Task: estimate the BEEF-vdW result for SbNO [Cc] (under biaxial strain of +1% in the (001) plane, other dimensions fixed).
Answer: lowest optical phonon frequency at Γ (imaginary shown as negative) 126.0 cm^-1

Q: What does r2SCAN meta-GGA give for Ba$_2$Au$_2$Sn [Immm] (-1.5% isotropic strain within the (100) plane)?
A: The maximum distance from Ba to its first-shell neighbors is 4.153 angstrom and the out-of-plane strain ε$_⊥$ for the (100) orientation is 1.489 %.

Task: estimate the DFT-LDA result for CoNiAg4 [P4/mmm].
Answer: N(E) within ~0.2 eV of E$_F$ 0.974 states/eV per atom, spin polarisation in the vicinity of the Fermi level -49.18 % and maximum site-projected spin moment 1.710 μB

Task: estimate the EV93 result for silicon(IV) oxide (SiO$_2$) [C2] (uniaxial [100] strain of +0.75%).
Answer: theoretical minimum direct band gap 5.741 eV
When unstrained SiO2 (P42/mnm) is measured, the optical gap is 8.75 eV (single crystal, 290 K, optical absorption threshold).

Task: estimate the MS-PBEl result for Rb$_2$WOCl$_5$ [I4mm] (+1.5% strain along the [001] axis, no transverse cell relaxation).
Answer: N(E) within ~0.2 eV of E$_F$ 0.459 states/eV per atom

Task: estimate the PET-OMAD-S (machine-learned potential) result for Ba2GaVO6 [Fm-3m].
Answer: longitudinal sound velocity v$_l$ (polycrystalline) 6.496 km/s, v$_t$ (polycrystal) 3.686 km/s and Debye temperature from elastic wave velocities 530.6 K

Task: estimate the SevenNet-l3i5 (machine-learned potential) result for Au$_2$Cu$_3$In [P$\bar{6}$m2].
Answer: average volume per atom 16.2 Å³ per atom

Q: What does vdW-DF give for YIn4N5 [I-4m2]?
A: The formation energy is -0.39 eV per atom.

Task: estimate the TASK result for tetragonal barium dioxide (-1.5% isotropic strain within the (110) plane).
Answer: theoretical band gap 3.76 eV

Q: What does HSEsol give for Ta4ZnGeC2 [P-6m2]?
A: The N(E) within ~0.2 eV of E$_F$ is 0.326 states/eV per atom.

Q: What does DFT (PBEsol) give for MgAgVO$_4$ [I$\bar{4}$]?
A: The average volume per atom is 15.1 Å³ per atom.

Task: estimate the MACE-MPA-0+D3(BJ) (machine-learned potential) result for In$_5$AsP$_2$SO$_2$ [Pmm2].
Answer: formation energy -0.54 eV per atom

Q: What does PET-OMat-S (machine-learned potential) give for ZrNbGa2Sb2 [P4mm]?
A: The elastic modulus C$_{44}$ is 58.84 GPa, the Hill-averaged Poisson ratio is 0.290, the longitudinal sound velocity v$_l$ (polycrystalline) is 4.529 km/s, the v$_t$ (polycrystal) is 2.463 km/s and the Debye temperature from elastic wave velocities is 297.8 K.

Q: What does r2SCAN+SOC give for CoPt$_2$Ni [P2/m]?
A: The magnetic moment is 0.84 μB per atom.

Task: estimate the rev-vdW-DF2 result for SiSbH [P3m1].
Answer: formation energy 0.17 eV per atom

Task: estimate the MACE-MPA-0 (machine-learned potential) result for In$_5$As$_2$Sb$_3$ [R3m].
Answer: elastic modulus C$_{44}$ 15.57 GPa, Hill-averaged Poisson ratio 0.322, empirically predicted hardness H$_V$ 2.683 GPa, longitudinal sound velocity v$_l$ (polycrystalline) 3.541 km/s, v$_t$ (polycrystal) 1.816 km/s and Debye temperature from elastic wave velocities 187.7 K

Task: estimate the DFT (PBEsol) result for titanium orthosilicate (TiSiO$_4$) [I$\bar{4}$] (+1% isotropic strain within the (001) plane).
Answer: lowest optical phonon frequency at Γ (imaginary shown as negative) 39.22 cm^-1

Task: estimate the DFT-LDA result for PbHgBr$_2$I$_2$ [C2/m] (remark: doubtful).
Answer: harmonic average of the effective mass of holes over crystal directions 0.534 m0

Task: estimate the PET-OMAD-S (machine-learned potential) result for Hf$_3$TaCN$_3$ [Pmm2] (remark: without LO-TO splitting).
Answer: highest optical phonon frequency at Γ 660 cm^-1

Q: What does DFT (PBEsol) give for B3N2P [I-4m2] (at 12 GPa) (remark: without LO-TO splitting)?
A: The highest optical phonon frequency at Γ is 1075 cm^-1.

Q: What does MS1 give for In$_3$Ga$_2$Tl$_2$P$_7$ [R3m]?
A: The conduction-band effective mass is 0.04 m0.

Task: estimate the DFT (PBEsol) result for CaCuRuGe$_2$ [I$\bar{4}$m2].
Answer: lowest optical phonon frequency at Γ (imaginary shown as negative) 120.3 cm^-1

Task: estimate the r2SCAN meta-GGA result for CdMg$_2$Zn$_2$Se$_5$ [R3m] (remark: without LO-TO splitting).
Answer: highest optical phonon frequency at Γ 331 cm^-1

Q: What does r2SCAN meta-GGA give for CsNa$_2$Sc$_3$Se$_6$ [Cm]?
A: The theoretical minimum direct band gap is 2.221 eV.

Q: What does r2SCAN+D4 give for Cd3Hg2S4Te [Imm2]?
A: The average volume per atom is 27.1 Å³ per atom.

Task: estimate the PBEsol+D3 result for Li$_2$CdSnSe$_2$Te$_2$ [C2].
Answer: formation energy -0.63 eV per atom

Task: estimate the PET-OMAD-S (machine-learned potential) result for Mg$_2$SnPbPAs$_3$ [P1].
Answer: lowest optical phonon frequency at Γ (imaginary shown as negative) 51.78 cm^-1

Task: estimate the PET-OMAD-S (machine-learned potential) result for Ag$_2$GeSe$_2$Te [Imm2].
Answer: Voigt–Reuss–Hill shear modulus 11.77 GPa, polycrystalline Young's modulus (Hill) 32.76 GPa, Hill-averaged Poisson ratio 0.391, longitudinal sound velocity v$_l$ (polycrystalline) 3.336 km/s, v$_t$ (polycrystal) 1.409 km/s and Debye temperature from elastic wave velocities 158.5 K

Task: estimate the HSE06 hybrid DFT result for Na2LiAg3C6 [R32].
Answer: theoretical band gap 3.09 eV

Task: estimate the mBEEF result for AcCuTeO$_6$ [P312] (remark: doubtful: it includes the strain energy of another functional's geometry).
Answer: formation energy -1.92 eV per atom

Q: What does HSE12s give for Ba$_2$CaSb$_2$ [P$\bar{3}$m1]?
A: The theoretical minimum direct band gap is 0.983 eV.

Q: What does HISS give for WMoGe$_4$ [Cmmm]?
A: The theoretical band gap is 0.00 eV.